| Compound | Symmetry | Functional | V/N [Å^3/atom] | lab value |
|---|---|---|---|---|
| MgCuPBr | P4/mmm | PBE+D3 | 18.8 | - |
| Ge3Sn | P-4m2 | GFN1-xTB (tight binding) | 26.1 | - |
| Ag2PbHfO4 | P-3m1 | MACE-MPA-0 (machine-learned potential) | 16.2 | - |
| B2 ZrRu | Pm-3m | SCAN | 17.1 | volume = 17.16 Å³/atom (diffraction) |